DFT results

compound	symmetry	case	functional	remark	result	lab value
gold tin antimonide (AuSnSb)	F-43m, No. 216	-	rSCAN	doubtful	density of states within about 0.2 eV of the Fermi energy 0.328 states/eV per atom	-
intermetallic Mg3Sc2Os	P4/mmm, No. 123	-	DFT-HSE06	without LO-TO splitting	highest-frequency Γ mode without LO–TO splitting 316 1/cm	-
CsCaCO3F	P-6m2, No. 187	-	DFT (LDA)	-	direction-averaged optical dielectric constant 2.686; n_avg (long-wavelength limit, mean over directions) 1.639; optical birefringence (extraordinary minus ordinary) -0.120	-
scandium indium nitride (Sc2InN3)	C2/c, No. 15	-	DFT-r2SCAN	-	softest optical mode frequency at q = 0 (negative if unstable) 135.7 1/cm; κl,avg (300 K) 11.74 W/(m·K); Tr(κL)/3 at room temperature with zero isotopic mass variance 11.75 W/(m·K)	-
CrN	P-6m2	-	DFT (LDA)	-	density of states within about 0.2 eV of the Fermi energy 0.643 states/eV per atom; mean Fermi velocity ⟨vF⟩ 3.554 10⁵ m/s	-
Rb4HCl2Br	P2/m, No. 10	under uniaxial strain of +1% in the [100] direction, other dimensions fixed	PET-OMAD-S (machine-learned potential)	-	energy relative to the unstrained structure 0.244 meV/atom; σ (uniaxial, tension positive) 0.224 GPa	-
GaAlAsSb	Pmm2, No. 25	-	PET-OMAD-S (machine-learned potential)	-	κl,avg (300 K) 29.31 W/(m·K); Tr(κL)/3 at room temperature with zero isotopic mass variance 29.73 W/(m·K)	-
ScPtRh2	P4/mmm	at 10 GPa	DFT-PBEsol	-	density of states within about 0.2 eV of the Fermi energy 0.788 states/eV per atom; mean Fermi velocity ⟨vF⟩ 4.670 10⁵ m/s	-
PrScSi	I4/mmm	-	DFT-HSE06	-	net magnetic moment μ 0.98 μ_B/atom	-
InGaS2	Ima2	-	DFT-PBEsol	-	electron band mass 0.23 mₑ	-
InGaPoSe2	Cc, No. 9	-	DFT (LDA)	-	average volume per atom 30.3 A^3/atom	-
α-mercuric sulfide	-	biaxially strained by +2% in the (0001) plane	HSE06+D3(BJ)	-	average volume per atom 23.6 A^3/atom	unstrained HgS (P3221): volume 23.55 Å³/atom (diffraction)
beryllium zinc sulfide (BeZnS2)	I-42d, No. 122	-	DFT-r2SCAN	-	softest optical mode frequency at q = 0 (negative if unstable) 117.3 1/cm; κl,avg (300 K) 19.80 W/(m·K); phonon thermal conductivity perpendicular to the c-axis at room temperature 20.00 W/(m·K); κph ∥ c at room temperature 19.41 W/(m·K); Tr(κL)/3 at room temperature with zero isotopic mass variance 20.89 W/(m·K)	-
Hf4GeC2P	P-6m2, No. 187	-	DFT-r2SCAN	-	ρab (phonon-limited, 300 K) 21.73 uOhm cm; ρc (phonon-limited, 300 K) 90.08 uOhm cm; λ 0.318; electronic mean free path at room temperature 7.539 nm	-
calcium magnesium selenide (CaMgSe2)	R-3m, No. 166	-	SevenNet-l3i5 (machine-learned potential)	without LO-TO splitting	highest-frequency Γ mode without LO–TO splitting 263 1/cm	-
Mg3Te2S	Cc, No. 9	P = 0.5 GPa	DFT-r2SCAN	-	static dielectric constant ε0 7.2	-
sodium silver titanium selenide (NaAg3TiSe4)	P-43m, No. 215	-	SCAN	-	average volume per atom 26.5 A^3/atom	-
Ga2Se5	I4/m	-	PBEsol+D3(BJ)	doubtful	orientationally averaged effective hole mass (harmonic average) 0.693 mₑ	-
intermetallic SrCu4In	F-43m, No. 216	-	LAK	doubtful: it includes the strain energy of another functional's geometry	E_form -0.06 eV atom⁻¹	-
barium metal-I	-	biaxially strained by +1.5% in the (001) plane	DFT (LDA)	-	average volume per atom 54.9 A^3/atom	unstrained Ba (Im-3m): volume 62.50 Å³/atom (5 K, diffraction)
Cu2InGaTe4	I-4	+0.75% biaxial strain in the (110) plane	DFT-r2SCAN	-	unit-cell edge length c 12.36 Å; theoretical density 5.864 g/cm³; mean nearest-neighbour distance 2.623 Å; shortest Cu–X distance (X in the first shell) 2.580 Å; maximum distance from Cu to its first-shell neighbors 2.603 Å; relative change in the (110) interplanar spacing -0.518 %	-
intermetallic RbMgBi	P4/nmm, No. 129	biaxially strained by -2.25% in the (110) plane	DFT-HSE06	-	computed smallest valence-to-conduction band gap at the same k-point 1.035 eV; energy relative to the unstrained structure 5.281 meV/atom; average in-plane stress (tensile positive) -1.105 GPa	-
SiSeS	I212121	-	RS-DDH	-	computed band gap 3.76 eV	-
intermetallic LiTaOsSn	F-43m, No. 216	-	DFT-PBEsol	-	orientationally averaged effective hole mass (harmonic average) 0.494 mₑ; isotropic shear modulus μ (Hill approximation) 87.39 GPa; Young's modulus (Voigt–Reuss–Hill average) 227.5 GPa; elastic stiffness constant C11 267.6 GPa; elastic stiffness constant C12 152.7 GPa	-